Calculated properties

crystal  space group  case  theory  remark  result  experiment
cubic molybdenum monocarbide  Fm3̄m  -  DFT-LDA  -  density of states within about 0.2 eV of the Fermi energy 0.642 states/eV per atom; Fermi velocity averaged over the Fermi surface 5.808 10⁵ m/s  -
löllingite-type ruthenium diarsenide  -  -  WC  -  calculated E_g (direct) 0.764 eV  -
GaS₁₀Sb₄V  Cm  -  GGA-PBE  without LO-TO splitting  highest phonon wavenumber at q = 0 (without LO–TO splitting) 456 1/cm  -
AsClGaLi  I2₁2₁2₁  +2% biaxial (010) strain at constant perpendicular cell length  PET-MAD-S 1.6+D3(BJ) (machine-learned potential)  -  strain energy E_s 3.611 meV atom⁻¹; half-trace of the in-plane stress tensor (compression negative) 1.243 GPa  -
MoS₃SeSn  P3m1  -  r²SCAN+D3(BJ)  -  E_f -0.51 eV per atom  -
barium beryllium sulfide (BaBeS₄)  P2₁/c  -  PET-MAD-S 1.6 (machine-learned potential)  without LO-TO splitting  highest phonon wavenumber at q = 0 (without LO–TO splitting) 455 1/cm  -
matlockite-type BaFCl  P4/nmm  at 1.5 GPa  GGA-PBE  -  electron effective mass m* 0.57 m_0  -
H4MgZnO4  C2/m  -  r²SCAN+D3(BJ)  -  calculated E_g 3.62 eV  -
Re₂S₃Se  P3m1  fixed W₂S₃Se cell  GGA-PBE  -  density of states within about 0.2 eV of the Fermi energy 0.784 states/eV per atom; spin polarisation near the Fermi level 15.06 %; maximum local spin moment 0.287 μB  -
β-carborundum  -  -  r²SCAN  -  ρ 3.224 g/cm³; avg. NN distance r_NN 1.886 Å; a-axis length 4.355 Å; mean Si-site bond distance (CN = 4) 1.886 Å  density = 3.22 g/cm³ (3C, 300 K), a = 4.35 Å (fcc)
Y3Ir2Ga2Sb2  C2/m  +1% uniaxial strain along [001]  GGA-PBEsol  -  volume per atom 20.5 A^3/atom  -
titanium tantalum niobium oxide (TiTa₂NbO₈)  Cmmm  -  r²SCAN  -  density of states within about 0.4 eV of the Fermi energy 0.529 states/eV per atom  -
GeIn₂O₇Si  Pm  -  r²SCAN  doubtful: it includes the strain energy of another functional's geometry  E_f -2.11 eV per atom  -
FePdB2  I-4m2  -  PET-OMat-S (machine-learned potential)  -  volume per atom 9.3 A^3/atom  -
RuAl₂ intermetallic  I4/mmm  -  revPBE  -  volume per atom 14.2 A^3/atom  -
Hf₂V intermetallic  P6̄m2  -  GGA-PBE  -  density of states within about 0.2 eV of the Fermi energy 1.024 states/eV per atom; Fermi velocity averaged over the Fermi surface 2.733 10⁵ m/s  -
BST 50/50  P4/mmm  under biaxial strain of +1.5% in the (100) plane  rigid-ion Morse (force field)  -  volume per atom 12.6 A^3/atom  -
lanthanum cerium nickel oxide (LaCeNiO₄)  I4mm  +3% biaxial (001) strain at constant perpendicular cell length  GGA-PBE  doubtful  net spin moment 0.06 Bohr magnetons per atom  -
boron antimonide  I4/mmm  -  PW91  doubtful  density of states within about 0.4 eV of the Fermi energy 0.418 states/eV per atom  -
VMoZn6  P4/mmm  +1.6% biaxial strain in the (100) plane  vdW-DF  -  volume per atom 14.9 A^3/atom  -
In3PSb2  I4/mmm  +0.8% uniaxial strain along [100]  r²SCAN  -  unit-cell parameter c 17.73 Å; ρ 6.594 g/cm³; avg. NN distance r_NN 2.833 Å; d_min(Sb–first shell) 2.979 Å; maximum first-shell bond length around antimony 3.194 Å; mean lateral strain ε_lat -0.268 %  -
Cu₆AuSn intermetallic  P4/mmm  -  GGA-PBE  -  volume per atom 14.2 A^3/atom  -
HfO2  C2/m  +0.8% biaxial strain in the (100) plane  GGA-PBE  -  orientationally averaged effective hole mass (harmonic average) 4.929 m_0; strain energy E_s 1.423 meV atom⁻¹; half-trace of the in-plane stress tensor (compression negative) 2.103 GPa  -
cubic strontium titanium trioxide  -  -  DFT-LDA  without LO-TO splitting  highest phonon wavenumber at q = 0 (without LO–TO splitting) 556 1/cm  highest zone-centre phonon = 546.1 cm⁻¹ (cubic perovskite, single crystal, 300 K, FTIR reflectivity)
sodium lithium sulfide (Na₂LiS₃)  Amm2  under biaxial strain of -2% in the (001) plane  HSE  -  calculated E_g (direct) 2.790 eV  -
FeCo3Ni3Ge  P4mm  -  MACE-MPA-0 (machine-learned potential)  -  volume per atom 11.4 A^3/atom  -
copper zinc oxide (CuZn₃O₄)  P3m1  -  GGA-PBE  -  density of states within about 0.2 eV of the Fermi energy 0.415 states/eV per atom; maximum local spin moment 0.000 μB  -
copper gallium bromide (CuGaBr₄)  C2/m  uniaxial strain ε = -1% along [010]  PBE+D3(BJ)  doubtful  a-axis length 12.46 Å; mean lateral strain ε_lat 0.205 %  -
cadmium zinc tin antimonide (CdZnSn₂Sb₄)  I4̄  -  GGA-PBE  -  E_f -0.05 eV per atom  -
hafnium germanate  P4̄m2  -  HSE  -  calculated E_g (direct) 2.652 eV  -
rock-salt NaF  Fm-3m  -  GW (G₀W₀@PBE)  -  calculated E_g (direct) 10.88 eV  band gap = 11.5 eV (approximate value)
O₄Sc₂Zn spinel  -  -  MACE-MPA-0 (machine-learned potential)  -  bulk modulus B_0 158 GPa  -